According to revTPSS, Sc2GeHfO7 in Cm, no. 8 (remark: doubtful) has a hole effective mass mh* harmonically averaged over directions of 3.798 mₑ.

According to PBE, L12 Pt3Zn has a V/N of 15.2 Å^3/atom. When it is measured, the volume is 14.75 Å³/atom (diffraction).

At the PET-OMAD-S (machine-learned potential) level, ZrSi2CGe2 in Cm, no. 8 (remark: without LO-TO splitting) shows a maximum zone-center phonon frequency (no LO-TO splitting) of 816 cm^-1.

At the PBE level, MnPtNi6 in Fm-3m (+2.25% uniaxial strain along [001]) (remark: doubtful) shows a spin polarization around the Fermi energy of -53.87 %.

At the PBE level, WSiC2 in P63mc, no. 186 (-2% isotropic strain within the (0001) plane) shows a lowest optical phonon frequency at Γ (imaginary shown as negative) of 59.15 cm^-1.

At the rev-vdW-DF2 level, W2Sn2S5Te3 in P3m1, no. 156 (-1% isotropic strain within the (0001) plane) shows a D(E) averaged from about 0.4 eV below to about 0.4 eV above EF of 0.282 states/eV per atom, a strain energy Es of 2.318 meV atom⁻¹ and a mean biaxial stress (tension positive) of -1.644 GPa.

At the revTPSS level, TiAl3-type VPd3 (remark: not the ground state) shows a net magnetization of 0.13 μ_B/atom.

According to PBE+D3(BJ), WMoS2Se2 in R3m has a cell parameter a of 3.218 angstrom, a c of 37.14 angstrom, a density of 7.505 g/cc, an average nearest-neighbor distance ⟨dNN⟩ of 2.448 angstrom, a distance from selenium to the closest atom in its first coordination shell of 2.524 angstrom and a distance from selenium to the furthest atom in its first coordination sphere of 2.531 angstrom.

According to MS2, Ni2RuGe in Fm-3m, no. 225 has a D(E) averaged from about 0.2 eV below to about 0.2 eV above EF of 1.002 states/eV per atom and a mean magnitude of the group velocity on the Fermi surface of 2.288 10⁵ m/s.

At the PBE level, NbPb2CGe2 in P3m1, no. 156 shows a calculated VBM–CBM gap of 0.00 eV.

At the MACE-MPA-0 (machine-learned potential) level, Sn2GeSi in P-4m2, no. 115 (-0.5% isotropic strain within the (001) plane) (remark: without LO-TO splitting) shows a maximum zone-center phonon frequency (no LO-TO splitting) of 297 cm^-1.

According to MACE-MPA-0 (machine-learned potential), Ga5NP2As2 in R3m, no. 160 (remark: without LO-TO splitting) has a maximum zone-center phonon frequency (no LO-TO splitting) of 534 cm^-1.

According to HSE06@PBE, MgZnSe2 in Cm, no. 8 (-0.8% isotropic strain within the (100) plane) has a calculated VBM–CBM gap of 2.98 eV.

According to HSE06@PBE, Ca3SnI8 in P3m1, no. 156 (biaxially strained by +1% in the (0001) plane, cell otherwise fixed) has a calculated VBM–CBM gap of 2.71 eV.

According to PBEsol, NaHZnSiO4 in P212121, no. 19 (biaxially strained by +2.25% in the (100) plane, cell otherwise fixed) has a calculated VBM–CBM gap of 3.37 eV.

According to r2SCAN+SOC, bct Sn in I4/mmm, no. 139 (remark: doubtful: it includes the strain energy of another functional's geometry) has a total energy relative to the beta-tin structure of 100.1 meV atom⁻¹.